HSE06@PBE gives tetragonal rutile SnO2 (+0.75% strain applied along the [001] axis) a computed E_g of 2.3 eV. As measured, unstrained SnO2 (P42/mnm) has a band gap of 3.6 eV (bulk).
DFT-LDA predicts that Li2P3 [C2/m] (at p = 6 GPa) has a computed E_g of 0.6 eV.
r2SCAN+SOC gives Mo5B2Si [I4/mcm] (+2.4% biaxial strain in the (001) plane, other dimensions held) a computed E_g of 0.0 eV. In experiments on unstrained Mo5B2Si (I4/mcm), the band gap is 0 eV (a metal, no gap).
HSE06@PBE predicts that Sr2HfSnO6 [P4/m] (at 8 GPa) has a computed E_g of 5.8 eV.
PBEsol+D3(BJ) predicts that ordered In0.5Al0.5P0.5Sb0.5 [Pmm2] has a computed E_g of 0.4 eV.
HSE03 gives LaSc2S4I [P4/mmm] (-2% strain applied along the [100] axis) a computed E_g of 1.3 eV.
DFT-LDA predicts that ordered SrZrSe1.5Te1.5 [Amm2] has a computed E_g of 0.0 eV.
DFT-LDA predicts that ordered In0.75Ga0.25As0.5Sb0.5 [R3m] has a computed E_g of 0.0 eV.
PBE0@PBE gives SnSi2O6 [C2] (under biaxial strain of -0.8% in the (001) plane) a computed E_g of 6.0 eV.
DFT (PBEsol) gives Cd3S2Te [P3m1] (under biaxial strain of -3% in the (0001) plane) a computed E_g of 0.0 eV.
HSE06 hybrid DFT predicts that HgS [P63mc] has a computed E_g of 0.4 eV. When HgS (hexagonal, P3121) is measured, the band gap is 2.0 eV (300 K).
r2SCAN meta-GGA gives brannerite-type ZnV2O6 [C2/m] (-1.2% strain applied along the [010] axis) a computed E_g of 2.5 eV. Experiment gives unstrained ZnV2O6 (C2/m) a band gap of 2.09 eV (powder, diffuse reflectance).